formula & method & lattice constant a [Å] & density [g/cm³] & mean distance to the nearest neighbour [Å] & lab value \\
\hline
inverse perovskite Ba$_3$PbO & GGA-PBEsol & 5.450 & 6.516 & 2.951 & a = 5.489 Å (single crystal, 295 K, single-crystal X-ray diffraction) \\